Calculated properties

Ta2MoCN2 (Amm2) by GGA-PBEsol (remark: without LO-TO splitting) → highest zone-center phonon 766 cm⁻¹
Al4 As1 P3 (R3m) by DFT-LDA (remark: without LO-TO splitting) → highest zone-center phonon 460 cm⁻¹
CsCl-type ruthenium monoaluminide by WC (remark: without LO-TO splitting) → highest zone-center phonon 319 cm⁻¹
zinc silicon nitride (ZnSiN2) (P3m1) by GGA-PBEsol (remark: without LO-TO splitting) → highest zone-center phonon 1000 cm⁻¹
Ag1 Pt1 Ru1 Ti1 (F-43m) by r2SCAN meta-GGA (remark: without LO-TO splitting) → highest zone-center phonon 197 cm⁻¹
hcp rhenium, (0001) in-plane biaxial strain of -2.4% by GGA-PBEsol (remark: without LO-TO splitting) → highest zone-center phonon 130 cm⁻¹
antifluorite dilithium sulfide (Fm-3m), (110) in-plane biaxial strain of +3% by GGA-PBEsol (remark: without LO-TO splitting) → highest zone-center phonon 377 cm⁻¹; vs experiment: unstrained Li2S (Fm-3m): highest zone-centre phonon 373 cm⁻¹ (powder, Raman spectroscopy)
aluminium hydride (AlH3) (R-3c) by PET-OMAD-S (machine-learned potential) (remark: without LO-TO splitting) → highest zone-center phonon 1933 cm⁻¹